Simulation summary

HSE06 gives Ba2LuNbO6 (Fm-3m, No. 225) a calculated bandgap energy of 4.54 eV.
HSE06 gives CLYC (cesium lithium yttrium chloride) a calculated bandgap energy of 6.33 eV. In experiments on it, the band gap is 7.5 eV (estimate from optical spectroscopy).
G0W0 with spin-orbit coupling predicts that KSbZn (P6_3/mmc, No. 194) has a calculated bandgap energy of 1.30 eV.
HSE06 gives La2LiNbO6 (P2_1/c, No. 14) a calculated bandgap energy of 5.09 eV.
G0W0 with spin-orbit coupling gives KGaGe (P63/mmc) a calculated bandgap energy of 0.63 eV.
HSE06 gives eitelite C2MgNa2O6 a calculated bandgap energy of 6.58 eV.
HSE06 predicts that Ba2O6SbSc (Fm-3m, No. 225) has a calculated bandgap energy of 5.35 eV. In the lab, it shows a band gap of 4.2 eV (powder, diffuse reflectance).
r²SCAN predicts that CeAlSi2 (P-3m1) has a calculated bandgap energy of 0.00 eV.
HSE06 gives NaInO2 (R-3m) a calculated bandgap energy of 3.60 eV. When NaInO2 (R-3m) is measured, the band gap is 3.9 eV (rhombohedral delafossite, powder, diffuse reflectance spectroscopy).
HSE06 gives O6SbSr2Y (Fm-3m, No. 225) a calculated bandgap energy of 5.50 eV.
HSE06 gives K2Mg(CO3)2 (dipotassium magnesium dicarbonate) (R-3m, No. 166) a calculated bandgap energy of 6.18 eV.
HSE06 predicts that K2TiF6 (potassium hexafluorotitanate(IV)) (P-3m1, No. 164) has a calculated bandgap energy of 7.14 eV.
r²SCAN predicts that Bi2Os (I4/mcm, No. 140) has a calculated bandgap energy of 0.00 eV.
HSE06 gives α-caesium lead iodide (Pm-3m, No. 221) a calculated bandgap energy of 1.76 eV.
HSE06 gives InKO2 (R-3m, No. 166) a calculated bandgap energy of 3.73 eV.
r²SCAN gives Cs2GeF6 (caesium hexafluorogermanate) (Fm-3m, No. 225) a calculated bandgap energy of 7.37 eV.